First-principles data

* LaY2Sn (space group P4/mmm): PBEsol formation energy from the elements -0.37 eV/atom
* Hg3ZnSe2Te2 (space group R3m): PBEsol formation energy from the elements -0.23 eV/atom
* thallium copper oxide (TlCu3O2) (space group No. 3): r2SCAN formation energy from the elements -0.50 eV/atom
* TiSi3C4 (space group P-4m2): PBEsol Debye temperature from elastic constants 788.0 K
* CdCu2S4Si (space group No. 7): PBEsol average electron effective mass 0.18 m0
* BaN2Sr4Te2 (space group No. 12): PBEsol+D3 (remark: doubtful: it relaxed to a cell whose proportions differ from the given one's by over 8%) volume 28.8 Å³/atom
* Nb-Pt-Ag compound Nb6PtAg (space group No. 200): PET-OMAD-S (machine-learned potential) bulk elastic modulus 180 GPa
* ZnTi2Mo (space group P4/mmm): PBEsol resistivity ρ at 300 K 29.7 μΩ cm
* YInTe2 (space group R-3m): r2SCAN volume 34.1 Å³/atom
* ScRhZn3Cd (space group R3m): PBEsol hole eff. mass (directional harmonic avg.) 0.149 m0, VRH shear modulus G 70.76 GPa, Hill-averaged Young's modulus 177.4 GPa, largest normal-mode wavenumber at the simulation cell's Brillouin-zone center 330.3 1/cm, VRH Poisson's ratio 0.254, speed of sound (longitudinal, polycrystalline) 5.097 km s⁻¹
* C3NTi4 (space group No. 123): r2SCAN volume 10.0 Å³/atom
* kesterite Cu2ZnGeS4 (space group I-4), +3% biaxial strain in the (110) plane, other dimensions held: HSE06 calculated smallest valence-to-conduction band gap at the same k-point 1.805 eV, strain energy 17.75 meV per atom, average of the two in-plane principal stresses (tension taken as positive) 4.660 GPa; vs measured: unstrained Cu2ZnGeS4 (I-4): band gap = 2.25 eV (single crystal, spectroscopic ellipsometry at room temperature)
* cobalt hafnium germanide (Co2HfGe2) (space group No. 139): PET-OMat-S (machine-learned potential) VRH shear modulus G 66.02 GPa, Hill-averaged Young's modulus 174.7 GPa, second-order elastic constant C11 221.0 GPa, second-order elastic constant C12 139.7 GPa, second-order elastic constant C13 125.1 GPa, second-order elastic constant C33 265.5 GPa
* CLaRh2Si2 (space group No. 139): r2SCAN DOS within ~0.2 eV of EF 0.429 states/eV per atom
* Al6As3PSb2 (space group No. 156): PBEsol frequency of the lowest Γ-point optical mode (negative values denote imaginary frequencies) 35.77 1/cm, average lattice thermal conductivity at 300 K 24.14 W/mK, 300 K lattice thermal conductivity (LTC) transverse to the c axis 29.14 W/mK, direction-averaged lattice contribution to the thermal conductivity at 300 K with every element isotopically pure 24.38 W/mK
* MgSnF6 (space group P312): PET-MAD-S 1.6 (machine-learned potential) second-order elastic constant C44 54.40 GPa, VRH Poisson's ratio 0.209, speed of sound (longitudinal, polycrystalline) 4.988 km s⁻¹, S-wave velocity of the polycrystalline material 3.026 km s⁻¹, Debye temperature from elastic constants 429.6 K
* CoGe2PdSi2 (space group No. 166): PBEsol formation energy from the elements -0.34 eV/atom
* Ta-Ag compound Ta3Ag (space group No. 223): PBEsol bulk elastic modulus 201 GPa
* SrRuNiSi2 (space group I-4m2): PET-OMat-S (machine-learned potential) bulk elastic modulus 81 GPa
* La-Pd-In compound LaPd4In2 (space group No. 139): r2SCAN+SOC DOS within ~0.2 eV of EF 0.439 states/eV per atom
* magnesium zinc selenide (Mg4ZnSe5) (space group No. 160), 1.5 GPa: r2SCAN+D4 calculated smallest valence-to-conduction band gap at the same k-point 2.646 eV
* Li2HfN2 (space group P-3m1): GW (G0W0@PBE) calculated smallest valence-to-conduction band gap at the same k-point 3.700 eV
* Pd7Fe (space group Fm-3m): MACE-MPA-0 (machine-learned potential) volume 15.2 Å³/atom
* Hg2STe (space group No. 115), (001) biaxial strain, ε = +2%: SOGGA11-X volume 31.7 Å³/atom
* yttrium scandium sulfide (YSc3S4) (space group No. 221): HSE06 calculated band gap 0.00 eV
* barium calcium selenide (BaCaSe2) (space group No. 166), in the unit cell of BaCaTe2: HSE06 calculated smallest valence-to-conduction band gap at the same k-point 3.055 eV
* iron cobalt antimonide (FeCo2Sb) (space group No. 139), (001) in-plane biaxial strain of -1.5%, no out-of-plane cell relaxation: CHGNet 0.3.0 (machine-learned potential) frequency of the lowest Γ-point optical mode (negative values denote imaginary frequencies) 70.31 1/cm
* InSbS3 (space group Cmc21), +2.4% uniaxial strain along [010]: r2SCAN+D3(BJ) (remark: doubtful) distance from S to its farthest first-shell neighbor 3.037 Å
* Nb2PtCu (space group I4/mmm): HSE06 (remark: without LO-TO splitting) top zone-centre optical mode 250 1/cm
* K2Li2SnSe4 (space group C2/m): HSE06 average distance from the Sn site to its 6 nearest neighbors 2.759 Å
* Ag2LaCu (space group F-43m): MACE-MPA-0 (machine-learned potential) volume 21.9 Å³/atom
* CN4Sn2 (space group No. 41): AM05 (remark: doubtful) hole eff. mass (directional harmonic avg.) 2.660 m0